formula; space group; system; experiment; theory; remark; result
WTi3Te8; P-6m2; As-for-Te substitution (site 3 of 4), 1 in every 32 substituted; -; DFT (LDA); doubtful: it includes the strain energy of another functional's geometry; energy of substitution 0.88 eV
3R-MoSe2; R3m; P-for-Se substitution (site 1 of 2), -0.75% biaxial strain in the (0001) plane, 1/24 doping; -; PBE+D3(BJ); -; energy of substitution 1.16 eV
NaCl-type NaBr; -; (1 1 0) face, t_film = 16.7 Å; NaBr (Fm-3m): electron affinity 0.4 eV (experimental parameter quoted from the review by Poole et al.); DFT-r2SCAN; -; electron affinity χ 1.76 eV
WCoSi4; P4/mmm; neutral Co self-interstitial, 24-atom simulation cell, with respect to the elemental phases; -; DFT-PBEsol; -; formation enthalpy -0.58 eV
BaYCu2O5; P4/mmm; Co-for-Cu substitution, 1 in every 8 substituted; -; DFT-PBE; -; "average DOS within approximately ±0.4 eV of the Fermi level 0.432 states/eV per atom; spin polarization P close to the Fermi level -2.25 %; max. atomic spin moment ms 1.121 μB"
ZnSnAsSb; R3m; -; -; PET-MAD-S 1.6 (machine-learned potential); -; C44 19.86 GPa
β-quartz GeO2; -; -; GeO2 (amorphous): formation enthalpy -539.39 kJ/mol (298 K); DFT-PBEsol; -; formation energy -1.55 eV/atom
HfGeO4; C2/c; neutral Hf vacancy, 24-atom cell; -; DFT-r2SCAN; -; "average outward displacement of the defect's nearest neighbors 0.318 angstrom; displacement d_max of the most displaced host atom 0.751 angstrom"
SnGe7; P3m1; neutral Sn-site vacancy, 32-atom supercell; -; DFT-PBEsol; -; "average outward displacement of the defect's nearest neighbors -0.545 angstrom; displacement d_max of the most displaced host atom 0.638 angstrom"
fcc Ru; -; (0 0 1) face, t_film = 9.5 Å; -; DFT-PBE; -; "mean distance to the closest neighbouring atom 2.635 angstrom; separation of the film's two opposite outermost atomic planes 7.450 angstrom; separation of the closest pair of atoms 2.620 angstrom"
2H-SiC; P63mc; (11-20) face, H-terminated 12.3 Å slab; -; DFT-PBEsol; -; electron affinity χ 2.49 eV
rucklidgeite (PbBi2Te4); -; two-dimensional crystal, 2L; -; rev-vdW-DF2; -; electron affinity χ 4.63 eV